We ran SCAN+rVV10 on RhLi<sub>2</sub>Cs<sub>2</sub>O<sub>4</sub> (space group Immm) and found that its magnetic moment is 0.11 μ_B/atom.

When Mn6NiBi2 (space group P-62m) (-3% biaxial strain in the (10-10) plane) is calculated with rev-vdW-DF2, the magnetic moment is 0.03 μ_B/atom.

We ran r²SCAN on Al<sub>2</sub>NiRh<sub>4</sub>Cr (space group P4/mmm) and found that its magnetic moment is 0.63 μ_B/atom.

We ran r²SCAN on GdHgGa (space group P63/mmc) and found that its magnetic moment is 2.51 μ_B/atom.

When Gd<sub>2</sub>BaSe<sub>3</sub> (space group C2/m) (+1.6% biaxial strain in the (100) plane, other dimensions held) is calculated with r²SCAN, the magnetic moment is 0.00 μ_B/atom.

We ran GGA-PBEsol on Co3CuO (space group Pm-3m) and found that its magnetic moment is 0.77 μ_B/atom.

When Co<sub>2</sub>FeGe (space group P4/mmm) (-1.6% biaxial strain in the (001) plane) is calculated with r²SCAN, the magnetic moment is 1.44 μ_B/atom. As measured, unstrained Co2FeGe (Fm-3m) has a saturation moment per atom of 1.525 μB (polycrystal, magnetometry).

We ran GGA-PBEsol on CsDySe<sub>2</sub> (space group R-3m) and found that its magnetic moment is 1.25 μ_B/atom.

We ran r²SCAN on PtCoAs (space group F-43m) and found that its magnetic moment is 0.34 μ_B/atom.

We ran GGA-PBEsol on Fe5Al3 (space group Im-3m) (+2% biaxial strain in the (001) plane, other dimensions held) and found that its magnetic moment is 0.58 μ_B/atom.

We ran PBEsol+SOC on SnFeU (space group P-62m) (remark: doubtful) and found that its magnetic moment is 0.32 μ_B/atom.

We ran PBEsol+SOC on Mn<sub>2</sub>Np (space group Fd-3m) (remark: doubtful: the run may have ended in a false, metastable or unconverged electronic or spin state) and found that its magnetic moment is 0.32 μ_B/atom. When Mn2Np (cubic Laves phase (MgCu2 type), Fd-3m) is measured, the saturation moment per atom is 0.13 μB (magnetization).

We ran PBEsol+SOC on In<sub>3</sub>Fe<sub>2</sub> (space group P-3m1) (+1% biaxial strain in the (0001) plane) and found that its magnetic moment is 0.86 μ_B/atom.

We ran r²SCAN on CoNi<sub>4</sub>La (space group Cmmm) and found that its magnetic moment is 0.52 μ_B/atom.

When MnMg<sub>6</sub>As<sub>2</sub> (space group P-62m) (P-62m order with 42% unlike pairs) is calculated with GGA-PBEsol (remark: not the ground state), the magnetic moment is 0.36 μ_B/atom.

We ran HSE on grattarolaite (Fe<sub>3</sub>PO<sub>7</sub>) (space group R3m) (remark: not the ground state) and found that its magnetic moment is 1.36 μ_B/atom.

When Co3Pt4Cu5 (space group P3m1) (+1.5% uniaxial strain along [11-20], other dimensions held) is calculated with HSE, the magnetic moment is 0.56 μ_B/atom.

We ran DFT-LDA on Ni<sub>3</sub>CoSe<sub>4</sub> (space group P-43m) (-1% biaxial strain in the (110) plane) and found that its magnetic moment is 0.13 μ_B/atom.

We ran r2SCAN+rVV10 on V2Ni3Pd3 (space group Fmmm) (on the lattice of V2Pd3Au3) (remark: doubtful) and found that its magnetic moment is 0.34 μ_B/atom.

When Ni<sub>9</sub>FeNb<sub>2</sub> (space group P4/mmm) is calculated with GGA-PBEsol, the magnetic moment is 0.35 μ_B/atom.

We ran DFT-LDA on Al<sub>2</sub>NiCe (space group Cmcm) and found that its magnetic moment is 0.12 μ_B/atom.

When Sn<sub>2</sub>Co<sub>2</sub>Pd (space group Pmma) is calculated with r²SCAN, the magnetic moment is 0.23 μ_B/atom.

We ran GGA-PBEsol on CoTa<sub>7</sub> (space group I4/mmm) and found that its magnetic moment is 0.04 μ_B/atom.

We ran GGA-PBEsol on Fe<sub>4</sub>O<sub>5</sub> (space group I4/m) and found that its magnetic moment is 1.85 μ_B/atom.

We ran r²SCAN on Cs3RbRhO4 (space group Cm) (+3.6% shear strain between [010] and [100]) and found that its magnetic moment is 0.33 μ_B/atom.

We ran HSE on CrMn<sub>2</sub>S<sub>6</sub> (space group C2/m) and found that its magnetic moment is 0.91 μ_B/atom.

When Ni5PdAl2 (space group I4/mmm) is calculated with HSE, the magnetic moment is 0.30 μ_B/atom.

When Ir<sub>2</sub>CoMoV<sub>2</sub>Si<sub>3</sub> (space group Amm2) is calculated with r²SCAN, the magnetic moment is 0.54 μ_B/atom.

When Al<sub>2</sub>Cr<sub>3</sub>C<sub>2</sub> (space group Cmmm) is calculated with GGA-PBEsol (remark: not the ground state), the magnetic moment is 0.28 μ_B/atom.

We ran r²SCAN on RuNiSmGe<sub>2</sub> (space group I-4m2) and found that its magnetic moment is 1.14 μ_B/atom.

When Ag<sub>3</sub>Co<sub>6</sub>Ru (space group P3m1) (+3.6% uniaxial strain along [1-100]) is calculated with r²SCAN, the magnetic moment is 1.09 μ_B/atom.

When Cu<sub>2</sub>Ni<sub>2</sub>Ir (space group Imm2) is calculated with GGA-PBEsol, the magnetic moment is 0.11 μ_B/atom.